Relaxed structures from a DFT study of interstitial Au in CaF2 (Fm-3m)

They can include metastable forms and reference structures, such as a clean host or a free molecule. Learned potentials proposed many of the starting structures, and made any amorphous part.

A periodic cell (AuCa20F40, charge +3), relaxed in r2SCAN with forces of up to 0.10 eV/Å left:
61
Lattice="-2.7192 5.4383 8.1575 8.1575 5.4383 2.7192 -8.1575 5.4383 -2.7192" pbc="T T T"
F -6.793 6.798 -1.246
Ca -5.363 5.345 -0.131
Ca -2.721 2.717 -0.02
Ca -0.038 5.442 -0.009
Ca -2.718 8.152 -0.02
F 1.353 9.51 1.206
F -4.083 4.056 1.271
F -1.403 4.135 1.289
F 1.429 4.111 1.255
F -4.163 6.741 1.282
F -1.398 6.835 1.328
F -4.087 9.479 1.347
F -1.401 9.563 1.347
F 4.123 6.735 1.391
F 1.291 6.758 1.425
F -6.93 7.091 1.561
Ca 0.017 2.914 2.45
Ca -2.75 5.463 2.637
Ca 2.757 5.428 2.689
Au -8.154 8.154 2.7
Ca -0.048 8.243 2.656
Ca -2.784 10.847 2.656
Ca 8.082 5.522 2.811
Ca -5.119 8.086 2.752
F -9.383 9.218 3.837
F -6.917 9.255 3.796
F -1.425 4.183 4.013
F 1.306 4.228 3.966
F 4.082 6.774 4.048
F -1.402 6.952 4.008
F 1.37 6.966 3.998
F 1.355 9.679 4.017
F -4.038 12.221 4.017
F -4.016 6.751 4.124
F -4.119 9.525 4.103
F -1.406 9.661 4.094
F 6.78 6.853 4.21
F -1.239 12.49 4.322
Ca -0.008 5.741 5.23
Ca 2.749 8.159 5.355
Ca -3.039 13.655 5.372
Ca -2.749 8.146 5.483
Ca -5.374 10.898 5.463
Ca 0.009 10.567 5.609
F -6.78 9.456 6.626
F 1.404 6.645 6.745
F 4.018 9.554 6.716
F -1.355 6.627 6.821
F -4.076 6.813 6.849
F -1.37 9.34 6.839
F 1.404 9.353 6.829
F -4.08 9.532 6.79
F 1.423 12.122 6.827
F -6.758 12.183 6.771
F -4.072 12.264 6.772
F -1.307 12.082 6.871
Ca 0.049 8.065 8.18
Ca 2.75 10.842 8.199
Ca -0.017 13.393 8.391
F 1.4 9.473 9.511
F 4.163 9.566 9.556

A periodic cell (AuCa20F40, charge +3, atomic moments summing to 2 μB), relaxed in r2SCAN:
61
Lattice="-2.7192 5.4383 8.1575 8.1575 5.4383 2.7192 -8.1575 5.4383 -2.7192" pbc="T T T"
F -6.791 6.786 -1.284
Ca -5.387 5.397 -0.052
Ca -2.719 2.718 -0.003
Ca -0.037 5.44 0.011
Ca -2.719 8.157 -0.004
F -4.08 4.062 1.316
F -1.389 4.114 1.304
F -4.124 6.769 1.328
F -1.382 6.809 1.339
F 1.332 6.772 1.331
F 1.354 9.527 1.278
F 1.386 4.102 1.382
F 4.101 4.066 1.375
F 4.107 6.762 1.408
F -4.148 9.487 1.368
F -1.4 9.532 1.353
F -6.895 6.882 1.53
Ca -0.049 2.782 2.447
Ca 2.756 5.435 2.701
Ca -2.745 5.459 2.665
Au -8.158 8.155 2.718
Ca -0.04 8.192 2.655
Ca -2.769 10.844 2.677
Ca 8.105 5.478 2.766
Ca -5.162 8.076 2.799
F -9.42 9.432 3.902
F -1.404 4.172 4.026
F 1.358 6.796 4.003
F -1.396 6.935 4.045
F -6.877 9.313 3.994
F 1.381 9.521 4.016
F -4.058 12.22 4.039
F -4.011 6.76 4.145
F 4.077 6.769 4.063
F 6.762 6.791 4.124
F -4.1 9.532 4.113
F -1.38 9.611 4.089
F 1.191 3.997 4.175
F -1.281 12.439 4.158
Ca -0.077 5.743 5.364
Ca 2.747 8.124 5.374
Ca -2.996 13.676 5.353
Ca -2.745 8.189 5.497
Ca 0.077 10.571 5.508
Ca -5.387 10.906 5.474
F -6.762 9.522 6.748
F 4.012 9.555 6.726
F -1.192 12.315 6.697
F 1.382 6.701 6.782
F -4.077 6.814 6.835
F 1.398 9.378 6.826
F -4.077 9.544 6.808
F 1.404 12.14 6.844
F -6.757 12.218 6.798
F -4.011 12.265 6.784
F -1.38 6.793 6.856
F -1.357 9.517 6.869
Ca 0.041 8.121 8.215
Ca 2.744 10.856 8.206
Ca 0.048 13.53 8.422
F 4.124 9.545 9.543

A periodic cell (AuCa20F40, charge +1), relaxed in r2SCAN with forces of up to 0.17 eV/Å left:
61
Lattice="-2.7192 5.4383 8.1575 8.1575 5.4383 2.7192 -8.1575 5.4383 -2.7192" pbc="T T T"
F -6.803 6.784 -1.382
F -4.094 6.793 -1.356
F -4.09 4.076 -1.343
Ca -2.735 2.717 -0.001
Ca -5.437 5.426 -0.006
Ca -0.034 5.428 0.003
Ca -2.734 8.156 -0.001
F -1.381 4.076 1.338
F 1.354 4.085 1.336
F -6.779 6.759 1.326
F -1.379 6.792 1.35
F -4.088 4.079 1.355
F 4.062 4.077 1.363
F -4.078 6.794 1.351
F 1.335 6.787 1.377
F 4.069 6.792 1.375
F -4.078 9.515 1.351
F -1.376 9.516 1.351
F 1.333 9.522 1.377
Ca -0.006 2.716 2.555
Ca -2.739 5.44 2.699
Ca 2.718 5.441 2.712
Ca 8.123 5.44 2.72
Au -8.172 8.153 2.715
Ca -5.298 8.154 2.725
Ca -0.038 8.153 2.701
Ca -2.739 10.867 2.698
F -1.404 4.106 4.04
F 1.382 4.106 4.047
F -1.407 12.201 4.04
F -4.076 6.786 4.086
F -1.387 6.814 4.07
F 1.352 6.817 4.067
F 4.068 6.792 4.074
F 6.777 6.794 4.057
F -9.569 9.543 4.107
F -6.783 9.545 4.11
F -4.075 9.522 4.086
F -1.387 9.491 4.069
F 1.35 9.49 4.066
F -4.119 12.222 4.067
Ca -0.016 5.603 5.434
Ca 2.723 8.157 5.415
Ca -0.016 10.702 5.435
Ca -2.896 13.589 5.426
Ca -2.749 8.152 5.457
Ca -5.453 10.877 5.453
F -4.102 6.792 6.796
F -1.383 6.812 6.805
F 1.355 6.817 6.802
F -4.101 9.515 6.794
F -1.383 9.492 6.806
F 1.354 9.491 6.802
F 4.044 9.523 6.787
F -4.116 12.232 6.799
F -1.411 12.2 6.825
F 1.373 12.199 6.831
Ca 0 8.154 8.169
Ca 2.708 10.865 8.171
Ca -0.024 13.593 8.314
F 4.044 9.513 9.518

A periodic cell (AuCa20F40, charge -1), relaxed in r2SCAN with forces of up to 0.14 eV/Å left:
61
Lattice="-2.7192 5.4383 8.1575 8.1575 5.4383 2.7192 -8.1575 5.4383 -2.7192" pbc="T T T"
F -6.803 6.806 -1.402
F -4.046 4.06 -1.343
Ca -5.396 5.391 -0.056
Ca -2.72 2.718 -0.005
Ca -2.719 8.155 -0.004
Ca -0.044 5.385 0.053
F -6.651 6.648 1.199
F -1.397 4.058 1.335
F 1.353 4.069 1.316
F -4.057 6.816 1.32
F -4.057 9.498 1.32
F -4.085 4.071 1.356
F -1.358 6.804 1.36
F 1.363 6.806 1.402
F 4.11 6.813 1.377
F -1.359 9.51 1.361
F 1.364 9.509 1.403
Ca -0.005 2.718 2.69
Ca -2.775 5.492 2.671
Ca 2.758 5.483 2.663
Au -8.165 8.155 2.719
Ca -5.411 8.155 2.716
Ca 0.007 8.157 2.73
Ca -2.775 10.822 2.673
Ca 8.115 5.489 2.772
F -1.519 4.233 3.927
F 1.505 4.226 3.919
F -1.521 12.087 3.921
F -4.03 6.805 4.073
F -1.343 6.832 4.068
F 1.371 6.832 4.088
F 4.073 6.803 4.076
F 6.761 6.815 4.051
F -4.035 9.507 4.073
F -1.347 9.485 4.067
F 1.369 9.482 4.089
F -4.121 12.242 4.079
F -9.664 9.662 4.246
F -6.638 9.672 4.215
Ca 0.003 5.487 5.436
Ca -2.704 8.156 5.427
Ca 2.706 8.159 5.445
Ca 0.002 10.826 5.437
Ca -2.751 13.595 5.434
Ca -5.384 10.923 5.476
F -4.074 6.803 6.793
F -1.369 6.828 6.785
F 1.349 6.835 6.805
F -4.073 9.51 6.794
F -1.369 9.479 6.784
F 1.348 9.486 6.806
F 4.039 9.508 6.799
F -6.797 12.24 6.788
F -4.097 12.254 6.827
F 1.534 12.094 6.935
F -1.499 12.077 6.962
Ca -0.008 8.157 8.143
Ca 2.773 10.827 8.194
Ca -0.001 13.595 8.183
F 1.359 9.511 9.509
F 4.056 9.498 9.546

A periodic cell (AuCa20F40, atomic moments summing to 0.8 μB), relaxed in r2SCAN with forces of up to 0.20 eV/Å left:
61
Lattice="-2.7192 5.4383 8.1575 8.1575 5.4383 2.7192 -8.1575 5.4383 -2.7192" pbc="T T T"
F -6.814 6.794 -1.394
F -4.1 6.796 -1.36
F -4.08 4.064 -1.34
Ca -2.735 2.716 -0.003
Ca -5.422 5.407 -0.025
Ca -0.049 5.41 0.02
Ca -2.735 8.153 -0.003
F -1.389 4.064 1.334
F 1.343 4.076 1.324
F -6.717 6.694 1.253
F -4.073 6.805 1.343
F -4.073 9.503 1.342
F -4.093 4.072 1.361
F 4.058 4.073 1.359
F -1.373 6.797 1.354
F 1.343 6.794 1.39
F 4.077 6.805 1.379
F -1.372 9.51 1.354
F 1.343 9.514 1.39
Ca -0.015 2.715 2.627
Ca -2.759 5.46 2.684
Ca 2.736 5.462 2.694
Ca 8.108 5.46 2.739
Au -8.173 8.153 2.716
Ca -5.365 8.153 2.716
Ca -0.027 8.153 2.715
Ca -2.758 10.847 2.682
F -1.478 4.172 3.977
F 1.443 4.172 3.973
F -1.479 12.134 3.978
F -4.064 6.794 4.076
F -1.375 6.821 4.071
F 1.347 6.821 4.077
F 4.065 6.798 4.08
F 6.768 6.806 4.053
F -4.063 9.514 4.076
F -1.376 9.485 4.071
F 1.347 9.484 4.078
F -4.129 12.231 4.075
F -9.63 9.609 4.179
F -6.71 9.61 4.174
Ca -0.017 5.54 5.435
Ca -2.735 8.153 5.445
Ca 2.703 8.153 5.425
Ca -0.017 10.766 5.435
Ca -2.825 13.591 5.434
Ca -5.432 10.899 5.469
F -4.096 6.797 6.791
F -1.38 6.821 6.794
F 1.342 6.821 6.799
F -4.096 9.511 6.79
F -1.381 9.485 6.795
F 1.342 9.486 6.799
F 4.03 9.513 6.795
F -4.117 12.244 6.809
F -1.473 12.134 6.898
F 1.447 12.135 6.894
Ca -0.006 8.154 8.156
Ca 2.726 10.845 8.188
Ca -0.019 13.592 8.245
F 4.04 9.5 9.528

A periodic cell (AuCa20F40, charge +4, atomic moments summing to 1 μB), relaxed in r2SCAN with forces of up to 0.35 eV/Å left:
61
Lattice="-2.7192 5.4383 8.1575 8.1575 5.4383 2.7192 -8.1575 5.4383 -2.7192" pbc="T T T"
F -6.784 6.792 -1.24
Ca -5.347 5.342 -0.137
Ca -2.719 2.715 -0.019
Ca -0.037 5.442 -0.006
Ca -2.72 8.153 -0.019
F 1.344 9.515 1.204
F -4.073 4.054 1.268
F -1.397 4.138 1.301
F 1.427 4.113 1.296
F -4.168 6.735 1.289
F -1.401 6.825 1.326
F -4.133 9.473 1.337
F -1.418 9.552 1.343
F 4.116 6.732 1.378
F 1.291 6.755 1.385
F -6.948 7.071 1.575
Ca -0.001 2.87 2.405
Ca -2.751 5.465 2.634
Ca -0.063 8.23 2.642
Ca -2.807 10.827 2.64
Ca 2.757 5.427 2.686
Au -8.164 8.156 2.697
Ca 8.067 5.525 2.818
Ca -5.097 8.075 2.761
F -9.363 9.238 3.827
F -6.938 9.247 3.804
F -1.379 4.138 4.046
F 1.228 4.143 4.038
F 4.074 6.766 4.032
F -1.42 6.939 4.013
F 1.367 6.915 3.98
F 1.365 9.64 3.994
F -4.019 12.22 4.01
F -4.031 6.744 4.138
F -4.138 9.525 4.109
F -1.419 9.65 4.087
F 6.759 6.836 4.213
F -1.215 12.496 4.314
Ca -0.029 5.789 5.277
Ca 2.763 8.15 5.34
Ca -3.053 13.669 5.358
Ca -2.761 8.156 5.498
Ca -5.349 10.918 5.479
Ca 0.026 10.517 5.561
F -6.759 9.471 6.625
F 4.032 9.562 6.702
F -1.365 6.666 6.845
F 1.418 6.655 6.751
F 1.42 9.369 6.824
F -4.072 9.54 6.805
F -6.741 12.192 6.776
F -1.228 12.165 6.801
F 1.377 12.171 6.791
F -4.025 12.273 6.781
F -4.083 6.815 6.851
F -1.367 9.392 6.859
Ca 0.064 8.076 8.195
Ca 2.752 10.842 8.205
Ca -0.003 13.437 8.436
F 1.401 9.482 9.511
F 4.169 9.569 9.548

A periodic cell (AuCa20F40, charge +3), relaxed in r2SCAN with forces of up to 0.14 eV/Å left:
61
Lattice="-2.7192 5.4383 8.1575 8.1575 5.4383 2.7192 -8.1575 5.4383 -2.7192" pbc="T T T"
Ca -8.061 5.47 -2.655
F -6.744 6.84 -1.269
Ca -5.293 5.472 -0.121
Ca -2.674 2.775 -0.039
Ca -2.674 8.168 -0.031
Ca -0.002 5.473 0.226
F -6.841 6.764 1.312
F -1.275 9.504 1.314
F -4 9.568 1.302
F -4.152 4.097 1.357
F -1.426 4.12 1.365
F 1.367 4.107 1.4
F -4.158 6.848 1.368
F -1.426 6.82 1.37
F 1.368 6.84 1.407
F 1.405 9.546 1.485
Ca -2.591 10.909 2.469
Ca -0.043 2.816 2.702
Ca -2.776 5.468 2.713
Ca 2.749 5.462 2.687
Ca -0.04 8.121 2.71
Ca -5.267 8.37 2.73
F 4.163 6.81 4
F 6.884 6.871 4.032
F -1.341 9.518 4.042
F 1.415 4.051 4.086
F -1.349 4.177 4.067
F -4.167 6.82 4.101
F -1.352 6.777 4.068
F 1.424 6.836 4.083
F -6.724 9.524 4.082
F -9.437 9.591 4.122
F -3.899 9.613 4.121
F -3.912 12.179 4.107
F -1.36 12.331 4.056
F 1.334 9.472 4.174
Ca 0.074 5.469 5.43
Ca 2.897 8.003 5.432
Ca -5.502 10.917 5.422
Ca -2.326 10.908 5.442
Ca -2.663 7.949 5.463
Au 1.159 10.91 5.453
Ca -2.657 13.867 5.458
F -3.953 9.611 6.719
F -3.951 12.221 6.713
F 1.32 12.338 6.739
F -1.279 6.78 6.834
F 1.428 6.902 6.799
F -6.728 9.542 6.773
F -1.384 9.495 6.847
F 3.989 9.542 6.812
F -6.725 12.276 6.778
F -4.021 6.819 6.853
F 1.312 9.612 6.867
F -1.382 12.31 6.863
Ca -0.042 8.157 8.216
Ca -0.043 13.663 8.222
Ca 2.818 10.905 8.338
F 1.383 12.281 9.444
F 1.391 9.525 9.478
F 4.141 9.563 9.568

A periodic cell (AuCa20F40, charge +2, atomic moments summing to 1 μB), relaxed in r2SCAN:
61
Lattice="-2.7192 5.4383 8.1575 8.1575 5.4383 2.7192 -8.1575 5.4383 -2.7192" pbc="T T T"
F -6.757 6.79 -1.352
F -4.063 4.101 -1.343
F -4.058 6.809 -1.284
Ca -2.631 8.201 -0.22
Ca -2.724 2.748 -0.003
Ca -5.434 5.427 -0.017
F 1.403 4.076 1.349
F 1.429 6.775 1.346
F -1.344 9.514 1.344
F -1.307 4.057 1.36
F -4.083 4.158 1.378
F -6.702 6.8 1.369
F -1.276 6.796 1.363
F 1.392 9.517 1.373
F -4.049 9.585 1.375
F -3.904 6.951 1.505
Ca 0.073 2.707 2.704
Ca 2.75 5.454 2.703
Ca 0.256 8.1 2.711
Au -2.684 8.168 2.732
Ca -2.739 11.132 2.697
Ca -2.629 5.204 2.773
Ca -5.627 8.236 2.762
F -1.467 9.38 3.967
F -1.28 4.002 4.114
F 1.376 4.111 4.07
F -1.324 6.74 4.093
F -4.029 6.831 4.128
F 1.411 6.787 4.121
F 6.833 6.825 4.077
F 4.068 6.89 4.073
F -9.481 9.523 4.104
F 1.33 9.535 4.1
F -6.799 9.563 4.124
F -4.093 9.55 4.101
F -1.284 12.173 4.093
F -4.062 12.284 4.108
Ca -10.824 10.884 5.449
Ca 0.032 5.445 5.486
Ca 2.714 8.191 5.484
Ca -5.435 10.909 5.474
Ca 0.068 10.909 5.492
Ca -2.644 13.587 5.471
Ca -2.737 8.135 5.685
F -1.326 6.803 6.83
F 1.384 6.824 6.84
F -4.07 9.544 6.832
F -1.312 9.528 6.753
F 1.389 9.548 6.822
F 4.113 9.514 6.83
F -4.017 12.229 6.79
F -1.307 12.236 6.813
F 1.395 12.26 6.82
F -4.081 6.785 6.858
Ca 0.034 8.168 8.173
Ca -2.654 10.868 8.151
Ca 2.737 10.89 8.18
Ca 0.033 13.608 8.175
F 1.394 9.536 9.515
F 4.152 9.55 9.488
F 1.392 12.249 9.524

A periodic cell (AuCa20F40, charge -1), relaxed in r2SCAN with forces of up to 0.19 eV/Å left:
61
Lattice="-2.7192 5.4383 8.1575 8.1575 5.4383 2.7192 -8.1575 5.4383 -2.7192" pbc="T T T"
F -6.822 6.74 -1.35
F -3.979 4.168 -1.227
Ca -2.423 2.65 -0.22
Ca -5.422 5.442 0.026
Ca -0.061 5.453 0.001
Ca -2.742 8.263 0.039
Ca -0.069 10.811 0.05
F 3.918 3.928 1.349
F 1.158 3.954 1.305
F -1.511 4.104 1.323
F -6.842 6.673 1.312
F 1.447 6.695 1.286
F -4.05 6.915 1.349
F -1.333 6.79 1.387
F -4.224 9.474 1.436
F 1.384 9.483 1.433
F -1.3 9.426 1.466
F -4.405 4.47 1.771
Ca -2.778 10.894 2.561
Ca 2.532 5.107 2.668
F 5.45 5.465 2.657
Ca -0.07 2.665 2.77
Ca -2.737 5.512 2.769
Ca -5.483 8.107 2.775
Ca 0.038 8.091 2.753
Au 3.547 7.292 3.789
F 1.026 6.403 3.858
F -4.111 9.57 4.046
F -1.425 9.574 4.02
F 1.274 3.872 4.14
F -1.391 4.074 4.071
F -4.182 6.814 4.119
F -1.447 6.832 4.112
F 6.886 6.846 4.123
F -9.531 9.483 4.107
F -6.819 9.597 4.143
F -1.426 12.216 4.071
F -4.12 12.31 4.124
F 1.185 9.354 4.281
Ca -2.698 8.224 5.339
Ca -5.458 10.925 5.438
Ca -0.088 10.884 5.443
Ca -0.066 5.384 5.477
Ca -2.701 13.547 5.458
Ca 2.616 8.497 5.881
F 1.143 12.375 6.629
F -3.793 6.809 6.697
F -3.999 9.575 6.692
F -1.328 6.735 6.813
F 1.31 6.88 6.767
F -1.383 9.479 6.784
F -6.841 12.236 6.776
F -4.151 12.222 6.842
F -1.457 12.201 6.81
F 4.142 9.626 7.044
F 1.238 9.762 7.034
Ca -0.106 8.089 8.154
Ca -0.025 13.628 8.164
Ca 2.782 10.842 8.457
F 1.597 12.533 9.152
F 4.194 9.352 9.563

A periodic cell (AuCa20F40, charge -1), relaxed in r2SCAN with forces of up to 0.19 eV/Å left:
61
Lattice="-2.7192 5.4383 8.1575 8.1575 5.4383 2.7192 -8.1575 5.4383 -2.7192" pbc="T T T"
F -6.822 6.843 -1.445
Ca -5.47 5.445 -0.171
Ca -2.809 2.774 -0.115
Ca -2.785 8.224 -0.064
F -3.79 10.002 0.89
F -4.426 7.086 0.99
F -4.038 4.251 1.23
F -7.075 6.561 1.207
F 1.319 9.562 1.176
F -1.394 4.116 1.303
F -1.487 6.828 1.323
F 1.286 6.842 1.296
F 1.305 4.144 1.382
F -1.269 9.642 1.436
Ca -2.737 11.206 2.527
Ca -0.02 2.759 2.579
Ca 2.657 5.497 2.605
Ca -5.902 7.853 2.567
Ca -2.771 5.39 2.701
Ca -0.039 8.131 2.672
Au -3.473 8.709 3.235
F -4.642 6.276 3.545
F 1.555 9.376 3.738
F 6.799 6.91 3.84
F -9.562 9.521 3.947
F -4.228 12.257 3.884
F -1.384 12.376 3.888
F -1.366 4.04 4
F 1.362 4.021 3.996
F 1.27 6.711 3.994
F 3.971 7.04 3.96
F -6.781 9.469 3.996
F -1.532 6.631 4.119
F -0.761 8.971 4.558
F -2.692 10.681 5.186
Ca 2.597 8.228 5.331
Ca -5.319 10.848 5.314
Ca -0.032 5.412 5.367
Ca -2.79 13.505 5.36
Ca -0.323 10.894 5.455
Ca -2.541 8.278 5.718
F -4.099 6.789 6.571
F 1.279 9.527 6.649
F -6.756 12.169 6.614
F 1.338 6.76 6.689
F -6.828 9.52 6.657
F -1.313 6.745 6.824
F 4.059 9.368 6.772
F -4.175 9.492 6.827
F 1.055 12.169 6.804
F -4.182 12.297 6.778
F -1.483 12.355 6.835
F -1.328 9.562 7.09
Ca -2.761 5.436 8.046
Ca 0.047 8.104 8.101
Ca 2.623 10.816 8.068
Ca -2.818 10.939 8.094
Ca -0.074 13.642 8.108
F 1.289 9.478 9.349
F 1.321 12.244 9.43
F 4.03 9.528 9.476

A periodic cell (AuCa20F40, charge +2, atomic moments summing to 1 μB), relaxed in r2SCAN:
61
Lattice="-2.7192 5.4383 8.1575 8.1575 5.4383 2.7192 -8.1575 5.4383 -2.7192" pbc="T T T"
Ca -8.081 5.47 -2.682
F -6.757 6.827 -1.321
Ca -5.351 5.469 -0.064
Ca -2.684 2.773 -0.022
Ca -2.685 8.167 -0.023
Ca 0.02 5.471 0.228
F -6.755 6.923 1.297
F -1.292 9.515 1.31
F -4.021 9.552 1.334
F -4.09 4.1 1.36
F -1.384 4.112 1.364
F 1.382 4.103 1.404
F 4.101 4.097 1.369
F -4.093 6.842 1.361
F -1.385 6.828 1.362
F 1.382 6.839 1.406
F 4.101 6.843 1.369
F 1.399 9.554 1.398
Ca -2.625 10.909 2.477
Ca -0.007 2.787 2.714
Ca -2.75 5.471 2.704
Ca 2.748 5.47 2.716
Ca -0.006 8.154 2.714
Ca -5.33 8.301 2.726
F 6.866 6.863 4.031
F 1.408 9.447 4.022
F -1.376 9.504 4.032
F -1.382 12.323 4.037
F 1.41 4.109 4.09
F -1.333 4.162 4.06
F -4.113 6.815 4.082
F -1.331 6.783 4.059
F 1.411 6.826 4.091
F 4.138 6.828 4.05
F -6.739 9.543 4.08
F -9.45 9.586 4.099
F -3.931 9.612 4.128
F -3.934 12.194 4.123
Ca 0.072 5.47 5.429
Ca -2.673 7.948 5.445
Ca 2.829 8.075 5.445
Ca -5.513 10.908 5.43
Ca -2.32 10.907 5.444
Ca -2.672 13.868 5.445
Au 1.038 10.908 5.454
F -3.956 9.61 6.728
F -3.954 12.214 6.723
F -4.046 6.817 6.828
F -1.294 6.788 6.816
F 1.418 6.839 6.802
F -6.741 9.549 6.793
F 4.044 9.559 6.801
F -6.74 12.266 6.794
F -1.395 9.492 6.856
F 1.396 9.452 6.895
F -1.392 12.318 6.858
F 1.398 12.369 6.893
Ca -0.014 8.161 8.203
Ca -0.014 13.655 8.205
Ca 2.756 10.909 8.275
F 4.112 9.564 9.545

A periodic cell (AuCa20F40, charge +2, atomic moments summing to 1 μB), relaxed in r2SCAN:
61
Lattice="-2.7192 5.4383 8.1575 8.1575 5.4383 2.7192 -8.1575 5.4383 -2.7192" pbc="T T T"
F -6.861 6.833 -1.411
F -4.105 4.073 -1.322
Ca -5.495 5.502 -0.244
Ca -2.718 2.704 -0.049
Ca -2.718 8.166 -0.022
F -1.45 4.084 1.33
F 1.302 4.094 1.33
F -6.831 6.804 1.293
F -1.373 6.807 1.338
F 1.32 6.819 1.334
F -4.106 6.864 1.34
F -1.382 9.524 1.336
F 1.324 9.528 1.336
F -4.089 9.605 1.293
F 4.021 4.06 1.358
F -4.242 4.23 1.475
Ca -5.425 8.404 2.648
Ca -0.051 2.742 2.669
Ca 2.656 5.461 2.66
Ca -0.039 8.163 2.68
Ca -2.733 10.9 2.659
Ca -2.52 5.481 2.752
F 1.312 4.108 4.043
F -4.08 6.792 4.049
F 6.766 6.812 4.041
F 4.043 6.871 4.019
F -1.438 9.496 4.019
F -1.407 12.256 4.031
F -1.375 4.065 4.084
F -1.346 6.824 4.099
F 1.307 6.778 4.056
F -6.827 9.447 4.097
F -9.548 9.507 4.077
F -4.092 9.542 4.062
F 1.292 9.527 4.073
F -4.096 12.212 4.075
Ca -2.745 8.157 5.438
Ca -0.264 10.84 5.363
Au 2.685 10.88 5.417
Ca -2.73 13.577 5.446
Ca -0.051 5.42 5.46
Ca 2.643 7.917 5.469
Ca -5.438 10.859 5.457
F 1.452 12.089 6.636
F 1.307 6.716 6.823
F -4.107 6.792 6.782
F -1.4 6.796 6.781
F -4.1 9.503 6.785
F -1.405 9.511 6.779
F 1.329 9.456 6.781
F 4.052 9.515 6.818
F -4.082 12.227 6.787
F -1.332 12.236 6.786
F -6.805 12.259 6.761
Ca -0.064 8.154 8.139
Ca -2.749 10.88 8.137
Ca -0.066 13.617 8.166
Ca 2.712 10.817 8.359
F 1.32 12.249 9.437
F 4.079 9.486 9.527
Ca 5.406 10.879 10.856

A periodic cell (AuCa20F40, charge +2, atomic moments summing to 1 μB), relaxed in r2SCAN with forces of up to 0.14 eV/Å left:
61
Lattice="-2.7192 5.4383 8.1575 8.1575 5.4383 2.7192 -8.1575 5.4383 -2.7192" pbc="T T T"
F -6.821 6.748 -1.36
Ca -2.505 2.839 0.017
Ca -5.333 5.702 -0.001
Ca -2.696 8.223 -0.033
F 1.317 4.005 1.346
F 1.311 6.731 1.342
F -1.411 6.79 1.317
F -1.309 4.123 1.4
F -4.02 4.184 1.363
F -6.786 6.753 1.386
F -4.039 6.913 1.378
F 3.967 6.965 1.423
F 1.451 9.396 1.416
F -1.319 9.54 1.352
F -4.066 9.607 1.359
Ca 2.603 5.223 2.724
Ca -0.215 8.073 2.702
Ca -5.404 8.178 2.744
Au 2.714 8.183 2.721
Ca -2.689 10.868 2.749
Ca -0.032 2.694 2.75
Ca -2.717 5.461 2.754
F 3.965 6.956 4.023
F 1.479 9.406 4.021
F -6.771 9.552 4.046
F -4.053 12.236 4.048
F 1.322 4.006 4.109
F -1.375 4.077 4.098
F 1.303 6.741 4.11
F -4.083 6.811 4.094
F -1.399 6.789 4.106
F 6.745 6.806 4.087
F -4.048 9.533 4.079
F -1.305 9.514 4.075
F -9.553 9.555 4.11
F -1.362 12.226 4.088
Ca -2.723 8.177 5.44
Ca -5.402 10.918 5.419
Ca -0.023 10.895 5.449
Ca -2.724 13.614 5.436
Ca -0.045 5.434 5.46
Ca 2.695 8.159 5.682
F -4.134 6.838 6.802
F -1.396 6.82 6.8
F 1.323 6.794 6.832
F -1.367 9.543 6.784
F 4.068 9.534 6.819
F -6.769 9.615 6.758
F -4.056 9.566 6.77
F 1.327 9.552 6.792
F 1.38 12.235 6.807
F -4.072 12.276 6.78
F -1.361 12.255 6.77
F -6.771 12.355 6.77
Ca 0.011 13.627 7.914
Ca -2.758 5.484 8.129
Ca -0.045 8.177 8.133
Ca -2.729 10.891 8.121
Ca 2.736 10.897 8.148
F 1.34 9.61 9.493
F 4.076 9.563 9.505

A periodic cell (AuCa20F40, charge -1), relaxed in r2SCAN with forces of up to 0.24 eV/Å left:
61
Lattice="-2.7192 5.4383 8.1575 8.1575 5.4383 2.7192 -8.1575 5.4383 -2.7192" pbc="T T T"
F -4.056 4.08 -1.321
F -6.817 6.743 -1.343
Ca -2.632 2.685 -0.088
Ca -5.448 5.424 0.019
Ca -0.075 5.436 -0.005
Ca -2.735 8.214 -0.007
F 1.212 3.989 1.303
F -1.444 4.074 1.345
F 1.34 6.743 1.263
F -4.106 6.824 1.331
F -6.854 6.741 1.361
F -1.373 6.765 1.407
F -1.207 9.339 1.379
F -4.133 9.37 1.407
F 1.384 9.498 1.403
F -4.182 4.247 1.508
Ca 2.629 5.239 2.561
Ca -2.55 10.685 2.571
F 5.491 5.406 2.679
Ca 8.044 5.407 2.699
Ca -2.752 5.505 2.735
Ca 0.067 8.074 2.735
Ca -5.476 8.161 2.743
Ca -0.055 2.691 2.75
F 1.121 6.506 3.869
F 1.322 3.96 4.069
F -1.385 4.069 4.068
F -1.432 6.81 4.112
F 6.924 6.827 4.117
F -4.135 6.909 4.079
F -9.518 9.526 4.09
F -1.303 9.485 4.062
F -6.804 9.596 4.09
F -4.04 9.656 4.06
F -1.459 12.181 4.063
F 1.291 9.479 4.189
Au 3.741 6.904 4.312
F -4.312 12.535 4.363
Ca -0.043 5.428 5.434
Ca -2.72 8.219 5.374
Ca -5.466 10.929 5.433
Ca -2.696 13.597 5.442
Ca -0.073 10.927 5.462
Ca 2.576 8.59 5.837
F -3.975 6.913 6.708
F 1.232 6.927 6.716
F -4.095 9.55 6.744
F -1.423 6.762 6.791
F -1.423 9.518 6.777
F -6.847 12.196 6.761
F -1.408 12.246 6.787
F 1.294 12.33 6.768
F -4.121 12.209 6.894
F 1.167 9.763 7.022
F 4.091 9.765 6.959
Ca -0.136 8.082 8.148
Ca -0.032 13.641 8.153
Ca 2.697 10.919 8.434
F 1.242 12.303 9.425
F 1.229 9.334 9.471
F 4.156 9.39 9.469
